Computed values

Compound & Space group & Case & Method & Result & observed \\
\hline
BeCd₂O₃ & No. 186 & - & r2SCAN & formation energy -1.69 eV/atom & - \\
Bi2Ni2S5 & C2/m & - & r²SCAN+rVV10 & net magnetic moment 0.00 μB/atom & - \\
TiY₄Sb₅ & No. 51 & - & r²SCAN+rVV10 & largest atomic moment 1.04 μB; magnetisation 0.05 T; size of the spin polarisation at Fermi level 15 %; lead of parallel spins over the best other order 4 meV per magnetic atom & - \\
Mo5NiP2 & C2 & - & r²SCAN+rVV10 & formation energy -0.35 eV/atom & - \\
CuSr₄O₅ & No. 63 & - & HSE06 & theoretical band gap 3.53 eV & - \\
Ba2Ru2ZnSb4 & P4/nmm & - & r2SCAN & net magnetic moment 0.00 μB/atom & - \\
HfSc₂O₅ & No. 15 & spin polarisation off & r2SCAN & density 6.09 g/cm³; cohesive energy 7.35 eV/atom & - \\
Pb2S & P-3 & - & r²SCAN+rVV10 & formation energy -0.38 eV/atom & - \\
Ga₄CaAs₄ & No. 164 & - & r²SCAN+rVV10 & density 5.04 g/cm³; energy above competing phases 29 meV/atom; cohesive energy 3.55 eV/atom & - \\
HfO2 & P42/nmc & - & r2SCAN & shear modulus 64 GPa; Young's modulus 173 GPa & HfO2 (P21/c): shear modulus = 109.2 GPa (powder, sonic resonance at room temperature), Young's modulus = 283.6 GPa (powder, sonic resonance at room temperature) \\
GaHf₄Sb₃ & No. 146 & - & r2SCAN & bulk modulus 117 GPa & - \\
Ba2LaTaO6 & C2/m & - & r2SCAN & shear modulus 44 GPa; Young's modulus 118 GPa & - \\